TlNO2 (P3121): calculated and measured properties

Lattice constant a
- calculated, r2SCAN: 5.552 Å
- calculated, HSE06: 5.684 Å
- experiment: 5.549 Å (neutron powder diffraction)

Lattice constant c
- calculated, r2SCAN: 7.327 Å
- calculated, HSE06: 7.499 Å
- experiment: 7.323 Å (neutron powder diffraction)